AgGa2AsSe2 (space group No. 22)
functional: PET-OMat-S (machine-learned potential)
mean atomic volume: 25 Å³ per atom

intermetallic Ta3WRu2 (space group No. 74)
functional: PET-OMAD-S (machine-learned potential)
mean atomic volume: 16 Å³ per atom

Ce2InGe2 (space group P4/mbm)
functional: r2SCAN meta-GGA
remark: doubtful
mean atomic volume: 25 Å³ per atom
measured: volume 25.06 Å³/atom (diffraction)

intermetallic W3Ag (space group No. 71)
functional: DFT (PBEsol)
mean atomic volume: 16 Å³ per atom

intermetallic TiMoPd (space group No. 129)
functional: r2SCAN-L
mean atomic volume: 16 Å³ per atom

intermetallic ScCrW4 (space group No. 8)
functional: DFT (PBEsol)
mean atomic volume: 15 Å³ per atom

platinum palladium boride (Pt2PdB) (space group No. 63)
functional: PET-MAD-S 1.6 (machine-learned potential)
mean atomic volume: 13 Å³ per atom

Sc6CuTe2 (space group P-62m)
functional: HISS
mean atomic volume: 22 Å³ per atom

intermetallic HfTi4W (space group No. 65)
functional: r2SCAN-L
mean atomic volume: 18 Å³ per atom

intermetallic Ca2Cu3Al (space group No. 194)
functional: HSE06 hybrid DFT
mean atomic volume: 19 Å³ per atom

Ba3LaSr4Zn2 (space group Amm2)
functional: SevenNet-l3i5 (machine-learned potential)
mean atomic volume: 46 Å³ per atom

B2PSb (space group No. 160)
functional: DFT (PBEsol)
mean atomic volume: 15 Å³ per atom

Pb6S5Te (space group No. 12)
functional: r2SCAN meta-GGA
mean atomic volume: 28 Å³ per atom

intermetallic CrFe2Ni5 (space group No. 139)
functional: PET-OMat-S (machine-learned potential)
mean atomic volume: 11 Å³ per atom

niobium boride (NbB2) (space group No. 194)
functional: HSE06 hybrid DFT
mean atomic volume: 10 Å³ per atom

Pt4Zn3Al (space group Fmmm)
functional: r2SCAN meta-GGA
mean atomic volume: 14 Å³ per atom